compound	symmetry	case	method	remark	result	experiment
L10 GaNi2Fe	#139	-	GGA-PBEsol	-	net magnetization 0.81 μ_B/atom	GaNi2Fe (orthorhombic martensite): saturation moment per atom = 0.792 μB (5 K)
Hg2Pb3S4Te	#44	-	HSE	-	calculated minimum direct band gap 1.462 eV	-
NbZn2In	P4/mmm	on the lattice of NbZn2Al	GGA-PBEsol	-	C13 127.8 GPa; C33 290.7 GPa; C44 109.3 GPa; Poisson's ratio νH in the Hill approximation 0.278; vL (polycrystal) 5.960 km s⁻¹; aggregate shear-wave velocity VS 3.304 km s⁻¹	-
LuCd2SbO6	#12	-	GGA-PBEsol	-	calculated bandgap energy 1.54 eV	-
Al2Ga2PAs3	#156	uniaxial [0001] strain of +2%, laterally clamped	SCAN	-	hole effective mass (harmonic mean over directions) 0.202 m_0; energy relative to the unstrained structure 4.588 meV atom⁻¹; uniaxial stress (tension positive) 3.256 GPa	-
PdCo2Fe4Mn	#139	-	rVV10	without LO-TO splitting	highest optical phonon frequency at Γ 311 cm⁻¹	-
LuZr4TiGe4	P4/m	-	HSE	-	C33 210.0 GPa; C44 100.5 GPa; Poisson's ratio νH in the Hill approximation 0.244; vL (polycrystal) 5.494 km s⁻¹; aggregate shear-wave velocity VS 3.199 km s⁻¹; Debye temperature (elastic) 393.8 K	-
Zn3Au8	#12	-	GGA-PBEsol	-	frequency of the lowest Γ-point optical mode (negative values denote imaginary frequencies) 37.92 cm⁻¹	-
C2Cl4N3P	#63	at 2 gigapascals	PET-MAD-S 1.6+D3(BJ) (machine-learned potential)	-	volume per atom 17.3 Å3/atom	-
SnO2	#12	-	MACE-MPA-0 (machine-learned potential)	-	volume per atom 13.3 Å3/atom	SnO2 (P42/mnm): volume = 11.91 Å³/atom (diffraction)
Sn2LuLa2	#71	cell parameters taken from La2ScSn2	r²SCAN	-	K0 65 GPa	-
W5MoSrS8	#1	at 15 gigapascals	SCAN+rVV10	-	electronic density of states near the Fermi level (within about 0.4 eV) 0.411 states/eV per atom	-